Simulation summary

HSE06 predicts that CrP$_2$Se$_6$ [R3] (+1.5% biaxial strain in the (0001) plane) has a max. atomic spin moment m$_s$ of 3.084 μB.
LAK predicts that WMo$_2$VO$_8$ [P2/m] has a N(E) within ~0.4 eV of E$_F$ of 0.492 states/eV per atom.
r²SCAN predicts that Ga$_6$AlN$_3$As$_4$ [R3m] has a N(E) within ~0.4 eV of E$_F$ of 0.264 states/eV per atom.
r²SCAN+rVV10 predicts that Br2 F2 Ru1 [Cmmm] (remark: not the ground state; doubtful) has a hole effective mass (harmonic mean over directions) of 1.228 m₀.
r²SCAN+rVV10 gives Ir$_2$NiCuAl$_4$ [Amm2] an atomic volume of 13 Å³/atom.
OFR2 gives Ti$_3$Ru$_2$Pt [P4/mmm] (on the lattice of Sc3Ru2Pt) a theoretical band gap E$_g$ of 0.0 eV.
r²SCAN predicts that CoNi$_5$In$_2$ [I4/mmm] has a polycrystalline transverse sound velocity of 2.189 km s⁻¹ and a Debye temperature derived from elastic moduli of 313.8 K.
PBEsol predicts that ZrNbGaC [P-6m2] (P-6m2 order with 33% unlike pairs) has an atomic volume of 15 Å³/atom.
r²SCAN predicts that InGa4P5 [Cm] (on the lattice of InGa4As5) has a hole effective mass (harmonic mean over directions) of 0.177 m₀.
r²SCAN gives ScNbRuIn [P4mm] a unit-cell parameter a of 3.084 Å, a unit cell dimension c of 7.865 Å, a theoretical density of 7.854 g/cm^3, an average distance from each atom to its closest neighbor of 2.805 Å, a shortest center-to-vertex distance in the Nb coordination polyhedron of 2.683 Å and a distance from niobium to the furthest atom in its first coordination sphere of 2.683 Å.
optB86b-vdW predicts that NaInO2 [I-42d] has a theoretical band gap E$_g$ of 1.5 eV. When NaInO2 (R-3m) is measured, the band gap is 3.9 eV (powder).
PBEsol gives Ca$_2$SiSe$_4$ [Cmmm] a formation energy of -1.2 eV per atom.
vdW-DF-cx gives rock-salt gallium monotelluride (+1.5% uniaxial strain along [001]) a N(E) within ~0.2 eV of E$_F$ of 0.426 states/eV per atom, a mean carrier speed at the Fermi energy of 10.67 10⁵ m/s, an E$_{strain}$ of 1.062 meV atom⁻¹ and a uniaxial tensile stress (negative in compression) of 0.839 GPa.
r²SCAN+SOC gives CaPdPtGe$_2$ [I$\bar{4}$m2] a theoretical band gap E$_g$ of 0.0 eV.
LDA gives Ir$_3$Co [I4/mmm] (+2% uniaxial strain along [001], other dimensions held) a N(E) within ~0.2 eV of E$_F$ of 1.242 states/eV per atom, a mean carrier speed at the Fermi energy of 4.245 10⁵ m/s, a spin polarisation near the Fermi level of -0.97 % and a max. atomic spin moment m$_s$ of 0.426 μB.
HSE06 gives CsMg2Cd2As3 [Pmmm] a theoretical density of 4.737 g/cm^3, an average distance from each atom to its closest neighbor of 2.840 Å, a unit-cell parameter a of 4.484 Å, a length of lattice vector b of 4.511 Å, a unit cell dimension c of 10.94 Å and a minimum Cd–neighbor distance d$_{min}$ of 2.654 Å.
MACE-MPA-0 (machine-learned potential) predicts that Rb$_2$Pt$_3$S$_4$ [Fmmm] (-3% biaxial strain in the (001) plane) (remark: doubtful: it relaxed to a cell whose proportions differ from the given one's by over 8%) has an E$_{strain}$ of 14.29 meV atom⁻¹ and an average of the two in-plane principal stresses (tension taken as positive) of -3.120 GPa.
r²SCAN+D3(BJ) gives C$_2$N$_2$Te$_3$ [Pnma] a lowest zone-centre optic mode frequency (negative when imaginary) of 24.51 cm-1.
PET-OMat-S (machine-learned potential) gives TaCr$_4$Al$_3$ [P4/mmm] a formation energy of 0.0 eV per atom.
MS-PBEl predicts that Pd$_2$BiTe [P$\bar{6}$m2] has a N(E) within ~0.2 eV of E$_F$ of 0.506 states/eV per atom and a mean carrier speed at the Fermi energy of 6.129 10⁵ m/s.
Tersoff (force field) predicts that orthorhombic tridymite (silicon(IV) oxide) [C222$_1$] has an atomic volume of 16 Å³/atom. In the lab, it shows a volume of 15.08 Å³/atom (diffraction).
PBE+U gives Eu$_3$Fe$_2$C$_6$ [P6$_3$/m] an atomic volume of 14 Å³/atom.
sX-LDA gives double perovskite Ba$_2$NiMoO$_6$ a net spin moment of 0.2 μ_B/atom.
LDA gives wurtzite GaP [P63mc] a hole effective mass (harmonic mean over directions) of 0.251 m₀. When GaP (F-43m) is measured, the hole mass is 0.5 m_e (mean value).
r²SCAN gives La$_3$FeAl$_2$O$_9$ [Cmmm] (-0.8% uniaxial strain along [010]) a distance from lanthanum to the furthest atom in its first coordination sphere of 2.736 Å and a mean transverse normal strain of 0.194 %.
r²SCAN predicts that In$_3$GaAs$_2$Sb$_2$ [Pmm2] (-1% uniaxial strain along [010]) has an E$_{strain}$ of 0.735 meV atom⁻¹ and a uniaxial tensile stress (negative in compression) of -0.731 GPa.
HSE06 predicts that Y4SiPTeSe [P2/m] has a N(E) within ~0.4 eV of E$_F$ of 0.234 states/eV per atom.
PBEsol predicts that Cs$_2$AuRhF$_6$ [Fm$\bar{3}$m] has a median energy of optical transitions of 3.138 eV.
vdW-DF3-opt1 gives Zr2C3 [Cmcm] (remark: doubtful: it includes the strain energy of another functional's geometry) a formation energy of -0.2 eV per atom.
LDA predicts that KSrSb [P4/nmm] has a lowest zone-centre optic mode frequency (negative when imaginary) of 28.38 cm-1, a strong-absorption onset (α = 10 μm⁻¹) of 1.738 eV, a reflectance R at λ = 589 nm of 33.74 %, a n(589 nm) of 3.545, an extinction coefficient at 589 nm of 0.862 and a n(193 nm) of 0.859.
AM05 predicts that RbMg$_4$Sb$_3$ [P4/mmm] has a single-crystal elastic constant C13 of 8.30 GPa, a single-crystal elastic constant C33 of 30.08 GPa, a single-crystal elastic constant C44 of 5.42 GPa, a polycrystalline Poisson's ratio ν (Hill average) of 0.270, a longitudinal wave velocity of the polycrystalline aggregate of 3.149 km s⁻¹ and a polycrystalline transverse sound velocity of 1.768 km s⁻¹.
PBE0 gives Zn2PAs3 [Cmc21] a theoretical band gap E$_g$ of 1.5 eV.